Simulation summary

Measurements on undoped LiCl (Fm-3m) find a band gap of 9.4 eV. When Te substituting for Cl in LiCl (P63mc) (1 in 24) is calculated with HSE06, the calculated widest gap near the Fermi level is 3.517 eV, the calculated gap between filled and empty levels is 1.279 eV, the net spin moment of the cell is 1 μB and the largest spin moment on one atom is 0.465 μB.
We ran GGA-PBE on a neutral missing Mo atom in a sheet of Br1 Mo1 Te4 (36-atom supercell) and found that its calculated widest gap near the Fermi level is 0.828 eV and its calculated gap between filled and empty levels is 0.828 eV.
When vanadium replacing Ti (site 1 of 2) in Hf1 O8 Ti2 Zr1 (Cm, #8) (on 1 of 6 sublattice sites) is calculated with PBE+U (remark: doubtful), the calculated widest gap near the Fermi level is 2.056 eV.
We ran MS2 on a neutral S-on-Se antisite defect (site 1 of 2) in ordered CdSe0.5S0.5 (P-4m2, #115) (24-atom supercell) (remark: doubtful) and found that its calculated widest gap near the Fermi level is 1.144 eV.
When Ag replacing Zn (site 3 of 3) in ordered Mg0.4Zn0.6Te (Cm, #8) (on 1 of 9 sublattice sites) is calculated with LDA, the calculated widest gap near the Fermi level is 1.075 eV and the calculated gap between filled and empty levels is 0.000 eV.
When In replacing Ge (site 2 of 3) in ordered Ge1.5Si1.5N4 (Cc, #9) (on 1 of 6 sublattice sites) is calculated with HSE06, the calculated widest gap near the Fermi level is 3.271 eV, the calculated gap between filled and empty levels is 0.000 eV and the largest spin moment on one atom is 0.219 μB.
As measured, undoped LiBO2 (P21/c) has an optical gap of 7.56 eV (vacuum-UV transmission cutoff). When a neutral missing O atom (4-fold site) in α-lithium metaborate (32-atom supercell) is calculated with GGA-PBE, the calculated widest gap near the Fermi level is 3.001 eV and the calculated gap between filled and empty levels is 3.001 eV.
Experimentally, undoped NbN (phase not stated) has a band gap of 0 eV (a metal, no gap). We ran AM05 on Ta replacing Nb in niobium(III) nitride (NbN) (I4_1md, #109) (on 1 of 18 sublattice sites) and found that its calculated widest gap near the Fermi level is 0.293 eV and its calculated gap between filled and empty levels is 0.293 eV.
We ran WC on a neutral missing O atom (site 4 of 4) in monoclinic lanthanum orthotantalate (24-atom supercell) and found that its calculated widest gap near the Fermi level is 2.874 eV and its calculated gap between filled and empty levels is 0.426 eV.
When Al3 As2 Ga2 P3 (Cm, #8) is calculated with PBE+D3, the calculated widest gap near the Fermi level is 1.471 eV and the calculated gap between filled and empty levels is 1.471 eV.
When a neutral missing Ga atom (site 1 of 2) in Al1 Ga2 In1 O6 (Cm, #8) (30-atom supercell) is calculated with HSE06@PBE, the calculated widest gap near the Fermi level is 2.008 eV, the calculated gap between filled and empty levels is 0.719 eV, the net spin moment of the cell is 3 μB and the largest spin moment on one atom is 0.352 μB.
In experiments on BaSi2 (Pnma), the band gap is 1.24 eV (diffuse reflectance). We ran GGA-PBEsol on orthorhombic barium silicide and found that its calculated widest gap near the Fermi level is 0.752 eV and its calculated gap between filled and empty levels is 0.752 eV.
When TiSn2S4Se2 (P3m1) is calculated with HSE06, the calculated widest gap near the Fermi level is 0.898 eV and the calculated gap between filled and empty levels is 0.898 eV.
When P substituting for Se (site 2 of 2) in Ga4TeSe2S (P3m1) (12.5% P) is calculated with PBE+D3(BJ), the calculated widest gap near the Fermi level is 0.249 eV and the calculated gap between filled and empty levels is 0.000 eV.
Measurements on Mg0.25Zn0.75O (alloy, wurtzite, P63mc) find a band gap of 3.8 eV (film, 300 K, optical absorption). We ran PBE+D3(BJ) on a neutral missing Zn atom (site 2 of 3) in ordered Mg0.25Zn0.75O (Pm, #6) (32-atom supercell) (remark: doubtful: the moment doesn't fit the electron count, so bands are partly filled on this k-mesh) and found that its calculated widest gap near the Fermi level is 1.582 eV and its calculated gap between filled and empty levels is 0.000 eV.
When Li3 P1 S2 Se2 (Fmm2, #42) is calculated with GGA-PBE, the calculated widest gap near the Fermi level is 2.262 eV and the calculated gap between filled and empty levels is 2.262 eV.